First-principles data

C49 TiSi2 (space group No. 63), (100) biaxial strain, ε = +2% / DFT-PBEsol (remark: without LO-TO splitting) / ω_max(Γ) 449 cm⁻¹
HgI (space group No. 67) / optB88-vdW (remark: without LO-TO splitting) / ω_max(Γ) 117 cm⁻¹ [observed: HgI (I4/mmm): highest zone-centre phonon 194 cm⁻¹ (Raman and infrared spectroscopy)]
TlSe-type In0.5Ga0.5Te, P = 4 GPa / DFT-r2SCAN (remark: without LO-TO splitting) / ω_max(Γ) 236 cm⁻¹
SrBiSe3 (space group No. 12) / DFT-PBEsol (remark: without LO-TO splitting) / ω_max(Γ) 215 cm⁻¹
K2Ag2ThS4 (space group C2/m) / DFT-r2SCAN (remark: without LO-TO splitting) / ω_max(Γ) 284 cm⁻¹
MgAg2Cu (space group No. 139) / HSE12s (remark: without LO-TO splitting) / ω_max(Γ) 244 cm⁻¹
BaPt3Ag2 (space group No. 191) / DFT-PBEsol (remark: without LO-TO splitting) / ω_max(Γ) 214 cm⁻¹
Li3Ti3Ir3SnSi2 (space group No. 44), biaxially strained by +2.25% in the (100) plane, cell otherwise fixed / DFT-PBEsol (remark: without LO-TO splitting) / ω_max(Γ) 470 cm⁻¹
Ba3Sn2O7 (space group Cmmm), +2% biaxial strain in the (001) plane / DFT-PBEsol (remark: without LO-TO splitting) / ω_max(Γ) 688 cm⁻¹
CaAuZn2Sn (space group No. 107) / DFT-r2SCAN (remark: without LO-TO splitting) / ω_max(Γ) 172 cm⁻¹
AlTe (space group No. 225) / AM05 (remark: without LO-TO splitting) / ω_max(Γ) 150 cm⁻¹
GaAl4P2As3 (space group I-4m2) / PET-MAD-S 1.6 (machine-learned potential) (remark: without LO-TO splitting) / ω_max(Γ) 439 cm⁻¹
LaInZnSn (space group No. 47) / PET-OMAD-S (machine-learned potential) (remark: without LO-TO splitting) / ω_max(Γ) 154 cm⁻¹
BaInSiH (space group No. 156) / PET-OMAD-S (machine-learned potential) (remark: without LO-TO splitting) / ω_max(Γ) 916 cm⁻¹
Ca2Ir2ZnSi (space group No. 99) / DFT-PBEsol (remark: without LO-TO splitting) / ω_max(Γ) 363 cm⁻¹
TiO2-II (space group Pbcn), +1.8% shear strain between [001] and [100] / DFT-r2SCAN (remark: without LO-TO splitting) / ω_max(Γ) 822 cm⁻¹ [observed: unstrained TiO2 (rutile, P42/mnm): highest zone-centre phonon 826 cm⁻¹ (Raman)]
Cu3Au-type Ni3Sn, (001) biaxial strain, ε = -1.5% / DFT-r2SCAN (remark: without LO-TO splitting) / ω_max(Γ) 273 cm⁻¹
HfZr2S4Se2 (space group No. 164) / optB88-vdW (remark: without LO-TO splitting) / ω_max(Γ) 329 cm⁻¹
K2PtSe2 (space group No. 36), constrained to the K2PtS2 lattice / DFT-PBEsol (remark: without LO-TO splitting) / ω_max(Γ) 246 cm⁻¹
Sc2O2Te (space group No. 164) / MACE-MPA-0 (machine-learned potential) (remark: without LO-TO splitting) / ω_max(Γ) 347 cm⁻¹
MgPt2In (space group No. 139), (001) biaxial strain, ε = +3% / DFT-HSE06 (remark: without LO-TO splitting) / ω_max(Γ) 269 cm⁻¹
Ba2PtCuN (space group No. 123) / MACE-MPA-0 (machine-learned potential) (remark: without LO-TO splitting) / ω_max(Γ) 707 cm⁻¹
Y6C3Se2S (space group No. 12), P = 3 GPa / DFT-r2SCAN (remark: without LO-TO splitting) / ω_max(Γ) 475 cm⁻¹
K2SrSnS4 (space group I-42m) / SevenNet-0+D3(BJ) (machine-learned potential) (remark: without LO-TO splitting) / ω_max(Γ) 316 cm⁻¹